First-principles data

Q: What does SevenNet-0 (machine-learned potential) give for NbCo$_2$Al (#123)?
A: The lowest optical phonon at the zone centre (negative if imaginary) is 84.66 cm⁻¹.

Q: What does GFN1-xTB (tight binding) give for graphite (carbon) (#194) (under biaxial strain of +0.5% in the (0001) plane)?
A: The energy relative to the unstrained cell is 1.974 meV/atom and the mean in-plane stress, positive in tension is 7.311 GPa.

Task: estimate the PET-OMAD-S (machine-learned potential) result for InGaB$_2$N$_4$ (#82).
Answer: formation energy -0.55 eV per atom

Q: What does DFT (PBE) give for ScInAl$_2$N$_4$ (#160)?
A: The calculated smallest direct gap is 2.432 eV.

Q: What does PET-OMAD-S (machine-learned potential) give for BaCaS2 (P4/mmm)?
A: The transverse speed of sound in a polycrystal is 2.889 km/s and the elastic Debye temperature is 315.5 K.

Measurements on Li3In2 (R-3m) find a volume of 19.18 Å³/atom (diffraction).
Task: estimate the r2SCAN meta-GGA result for Li$_3$In$_2$ (#166).
Answer: volume 18.9 Å³ per atom

Q: What does PBEsol on HSE06 bands with spin–orbit coupling give for ScGaAl$_2$N$_4$ (#111)?
A: The electron mobility at 300 K (mean over directions) is 445.8 cm²/(V s), the electron mobility at 300 K (in the basal plane) is 412.6 cm²/(V s), the electron mobility at 300 K (along c) is 512.4 cm²/(V s), the electron mobility at 300 K (in the strained plane, on average) is 412.6 cm²/(V s) and the electron mobility at 300 K (normal to the strained plane) is 512.4 cm²/(V s).

Q: What does DFT (PBEsol) give for delafossite copper aluminum oxide (#166) (P = 8 GPa)?
A: The long-wavelength refractive index (mean over directions) is 2.401 and the birefringence (extraordinary less ordinary index) is -0.382.